With LAK, we obtain for a neutral vacancy on the In sublattice (site 1 of 4) in In$_{4}$AlPAs$_{4}$ [Cm] (30-atom supercell, referenced to the pure elements) (remark: doubtful: it includes the strain energy of another functional's geometry) a formation energy E$_{f}$ of 4.08 eV.
Calculations on neutral He at an interstitial site in Si$_{2}$C$_{3}$ [I-4m2] (50-atom host supercell) with HSE06@PBE yield a calculated max. energy gap near E$_{F}$ of 2.414 eV and a calculated ε(lowest unoccupied) − ε(highest occupied) of 2.414 eV.
With GGA-PBE, we obtain for substitutional Bi on the As site in Ag$_{3}$AsS$_{4}$ (silver tetrathioarsenate) [P-43m] (site fraction 1/4) a substitution energy E$_{sub}$ of 0.11 eV.
With PBEsol+D3(BJ), we obtain for GaAlO$_{3}$ [Cm] a calculated band gap of 3.14 eV. In experiments on GaAlO3 (alloy, R-3c), the band gap is 6.45 eV (film, XPS energy-loss onset).
With GGA-PBEsol, we obtain for Fe substituting for Ni (next to 4 Co, 1 Ni and 6 Sn) in Co3Ni4Sn4 [P3m1] (6.25% Fe) an electronic density of states near the Fermi level (within about 0.4 eV) of 0.909 states/eV per atom, a spin polarisation in the vicinity of the Fermi level of -10.73 %, a cell spin magnetic moment of 6.074 μ_B and a maximum site-projected spin moment of 2.691 μ_B.
Calculations on the (1 0 0) surface plane of SrCu$_{2}$O$_{3}$ [Pmmn] (7.9-Å-thick slab) with PBE+D3 (remark: doubtful: it includes the strain energy of another functional's geometry) yield a surface energy σ of 0.98 J/m².
With GGA-PBE, we obtain for the (100) surface of InGa2P2As [Imm2] (4.0 Å film) a surface energy σ of 0.46 J/m².
With GGA-PBE, we obtain for Zn4S3Se [Amm2] a volume per atom of 21.0 Å³/atom.